Simulation summary

crystal & space group & case & functional & result & lab value \\
\hline
W$_4$Fe$_5$Ge & No. 123 & - & DFT-r2SCAN & formation energy 0.22 eV/atom & - \\
TmCuGe & No. 186 & - & SCAN+rVV10 & electronic DOS in a window of about ±0.2 eV centered on the Fermi energy 1.658 states/eV per atom; degree of spin polarisation around E$_F$ -89.44 %; largest atomic spin magnetic moment 1.733 μB & - \\
LuNiO3 & Pnma & +6.75% shear strain between [010] and [100] & DFT-PBEsol & electronic DOS in a window of about ±0.4 eV centered on the Fermi energy 0.306 states/eV per atom; degree of spin polarisation around E$_F$ 2.47 %; largest atomic spin magnetic moment 0.642 μB; E$_{strain}$ 15.26 meV/atom; τ$_{shear}$ 7.193 GPa & LuNiO3 (Pnma): ordered moment = 1.4 μB (for Ni, the larger of two Ni sites' moments, at 2 K, by neutron diffraction, on a powder) \\
Fe$_3$As & No. 223 & - & MACE-MPA-0 (machine-learned potential) & G$_{VRH}$ 56.27 GPa; Hill Young's modulus E$_H$ 153.8 GPa; energy relative to the Pm-3m phase -24.36 meV/atom; Poisson's ratio (Hill) 0.367; polycrystalline P-wave velocity 5.684 km s⁻¹; transverse sound velocity v$_t$ of the polycrystalline aggregate 2.606 km s⁻¹ & - \\
AuZn$_2$Ga & No. 123 & - & PBEsol+D3(BJ) & electronic DOS in a window of about ±0.2 eV centered on the Fermi energy 0.250 states/eV per atom; average Fermi velocity 10.52 10⁵ m/s & - \\
C6H10S2 & P21/c & -0.75% biaxial strain in the (001) plane & HSE06+D3 & calculated band gap 4.70 eV & - \\
ZrHfSnTe6 & P3m1 & - & rev-vdW-DF2 & electronic DOS in a window of about ±0.2 eV centered on the Fermi energy 0.347 states/eV per atom; G$_{VRH}$ 13.55 GPa; Hill Young's modulus E$_H$ 34.86 GPa; elastic modulus C$_{11}$ 68.00 GPa; elastic modulus C$_{12}$ 23.07 GPa; elastic modulus C$_{13}$ 13.02 GPa & - \\
monoclinic benzene (C$_6$H$_6$) & - & - & HSE06+D3 & volumetric mass density 1.131 g/cm³; average nearest-neighbor distance 1.083 Å; β (conventional cell) 111.5 °; minimum distance from C to its nearest neighbors 1.083 Å; d$_{max}$ from C to its first coordination shell 1.083 Å & - \\
ordered Mg$_{0.25}$Hg$_{0.25}$Zn$_{0.5}$Te$_{0.25}$Se$_{0.75}$ & No. 8 & +3% (001) biaxial strain & DFT-r2SCAN & hole eff. mass (directional harmonic avg.) 0.294 m_0; E$_{strain}$ 7.980 meV/atom; average in-plane stress (σ$_{xx}$ + σ$_{yy}$)/2 (tensile > 0) 1.572 GPa & - \\
Ba3ZnSe4 & R-3c & +0.8% uniaxial strain along [0001] & DFT-PBEsol & mean atomic volume 31.7 Å3/atom & - \\
ScC$_2$ & No. 12 & - & DFT-PBEsol & bulk modulus B 125 GPa & - \\
HfZrMoO$_6$ & No. 8 & - & DFT (LDA) & magnetization M 0.21 Bohr magnetons per atom & - \\